At the HSE06+D3 level, AuAlGeTe4 [I-4] shows a volume of 29 Å³/atom.
According to HSE06+D3, O9Te4 [R-3] has a volume of 14 Å³/atom. Experiment gives it a volume of 13.97 Å³/atom (diffraction).
According to DFT-HSE06, ordered CdAs1.5P0.5 [C2] has a calculated band gap of 1.1 eV.
According to DFT-r2SCAN, Mg2Sb2Te5 [P-3m1] (carriers: electrons, per-atom: 0.05) has a superconducting temperature with 0.05 electrons per atom in r2SCAN of 3.8 K, a superconducting temperature by anisotropic theory with 0.05 electrons per atom in r2SCAN of 4.1 K, an electron-phonon coupling λ with 0.05 electrons per atom in r2SCAN of 0.76 and a logarithmic mean energy of the phonons that couple with 0.05 electrons per atom in r2SCAN of 8.1 meV.
According to r2SCAN+U, SmCu3Al4O12 [Im-3] has a volume of 9 Å³/atom.
According to DFT-r2SCAN, O6ScTa3 [R-3] (remark: without spin-orbit coupling) has a calculated band gap of 0.0 eV.
According to DFT-r2SCAN, the (100) face of AgBi2NaPdTi [I212121] has a work function of 3.7 eV.
According to G₀W₀@r2SCAN, before the exciton, KPrCd2S4 [P-3m1] (remark: 4f levels left out) has a calculated band gap by G0W0, before the exciton of 3.18 eV.